* NiPdSi2 (Pmc21), neutral Si vacancy: r2SCAN meta-GGA E_vac (most electronegative element) 1.10 eV, vacancy-induced change in total magnetic moment 0.00 Bohr magnetons
* Ru3Sm2Ge5 (P4/mnc): r2SCAN meta-GGA atomic volume 17.6 Å³/atom [measured: volume = 17.42 Å³/atom (298 K, diffraction)]
* Sc2ZrN (Immm), (010) surface: r2SCAN meta-GGA work function 2.92 eV
* Ag2SrSiSe4 (I222): HSE06 hybrid DFT computed bandgap 1.02 eV